intermetallic CuIn2 (space group I4/mcm), using the AuIn2 cell parameters
functional: PBEsol
softest optical mode frequency at q = 0 (negative if unstable): 37.91 cm⁻¹

sodium titanium cobalt oxide Na3TiCo2O6 (space group C2/m)
functional: SevenNet-0 (machine-learned potential)
K_0: 88 GPa

cesium rubidium zinc hydride Cs2RbZn3H9 (space group R-3m)
functional: r²SCAN
softest optical mode frequency at q = 0 (negative if unstable): -632.8 cm⁻¹

intermetallic Ca2Pd3Ga (space group R-3m)
functional: PBEsol
softest optical mode frequency at q = 0 (negative if unstable): 87.25 cm⁻¹
e-ph resistivity at 300 K (I ∥ ab): 19.77 micro-ohm cm
phonon-induced electrical resistivity in the c direction at 300 K: 8.832 micro-ohm cm
dimensionless electron–phonon coupling λ_el-ph: 0.252
mean free path of electrons at 300 K: 11.96 nm

Rb2SnTeO6 (space group R3)
functional: HSE06
calculated band gap: 4.2 eV

cadmium mercury zinc sulfide CdHgZn2S4 (space group R3m)
functional: PBEsol
stiffness matrix element C13: 47.42 GPa
stiffness matrix element C33: 123.5 GPa
stiffness matrix element C44: 19.70 GPa
ν (Hill average): 0.349
polycrystalline longitudinal elastic wave velocity v_l: 4.250 km/s
transverse acoustic velocity v_T in polycrystalline form: 2.049 km/s

ZnAlGaSe2STe (space group P1)
functional: r²SCAN
softest optical mode frequency at q = 0 (negative if unstable): 77.25 cm⁻¹
ε_∞ (isotropic average): 6.368
direction-averaged n(0): 2.523

Ga5AlN2P4 (space group P3m1)
functional: PBEsol
atomic volume: 17 Å^3/atom

LaTaPO (space group P4/nmm)
functional: HSE03+SOC
remark: without LO-TO splitting
highest-frequency Γ mode without LO–TO splitting: 460 cm⁻¹

PbSi3C3Sn (space group Pm), -1% isotropic strain within the (001) plane
functional: HSE06
calculated band gap: 0.0 eV

wurtzite CdS (space group P63mc), +1.5% shear strain between [0001] and [1-100]
functional: PET-OMat-S+D3(BJ) (machine-learned potential)
softest optical mode frequency at q = 0 (negative if unstable): 40.55 cm⁻¹
orientation-averaged phonon thermal conductivity at 300 K: 11.66 W/m·K
lattice thermal conductivity κ_⊥ (normal to c) at 300 K: 11.00 W/m·K
lattice thermal conductivity in the c direction at 300 K: 13.00 W/m·K
average lattice thermal conductivity of the isotopically pure crystal at 300 K: 12.24 W/m·K
experiment: unstrained CdS (P63mc): thermal conductivity 16 W/(m K) (300 K), thermal conductivity 20 W/(m K) (along c, 300 K); unstrained CdS (greenockite, P63mc): thermal conductivity 14 W/(m K) (in the basal plane)

Ag2Sc2S3Se (space group C2)
functional: PET-MAD-S 1.6 (machine-learned potential)
remark: without LO-TO splitting
highest-frequency Γ mode without LO–TO splitting: 344 cm⁻¹

tantalum selenide Ta3Se (space group Pm-3n)
functional: r²SCAN
length of lattice vector a: 5.157 Å
theoretical density: 15.05 g/cc
avg. NN distance r_NN: 2.655 Å
mean nearest-neighbour (NN) distance of selenium for a coordination number of 12: 2.883 Å

yttrium orthoscandate (space group R32)
functional: optB88-vdW
remark: doubtful: it includes the strain energy of another functional's geometry
E_form: -3.9 eV atom⁻¹

Rh5Cu (space group P4/mmm)
functional: r²SCAN
remark: without LO-TO splitting
highest-frequency Γ mode without LO–TO splitting: 250 cm⁻¹

MgMnPt2 (space group Pmmm), at 4.5 GPa
functional: TASK
density of states within about 0.4 eV of the Fermi energy: 0.245 states/eV per atom
largest atomic spin magnetic moment: 4.255 μ_B

ScInO3 (space group R-3)
functional: GW (G0W0 from r²SCAN)
calculated band gap: 5.0 eV

Ti2PtRhCu2Al2 (space group P-4m2)
functional: PBEsol
atomic volume: 14 Å^3/atom

GaAl3As3Sb (space group R3m)
functional: GFN1-xTB (tight binding)
Debye temperature from elastic wave velocities: 274.8 K

Mg3Hg5S6Se2 (space group P3m1)
functional: r²SCAN+rVV10+SOC
atomic volume: 25 Å^3/atom

intermetallic VNb2Mo5 (space group I4/mmm)
functional: PET-OMAD-S (machine-learned potential)
E_form: -0.1 eV atom⁻¹

Cd5STe4 (space group I-4m2)
functional: r²SCAN
remark: without LO-TO splitting
highest-frequency Γ mode without LO–TO splitting: 231 cm⁻¹

Y4SeS5 (space group P-1)
functional: r²SCAN
remark: doubtful
hole conductivity effective mass (directional harmonic mean): 0.883 mₑ

Mg4P6Sb12S (space group I-43m)
functional: PBEsol
E_form: 0.2 eV atom⁻¹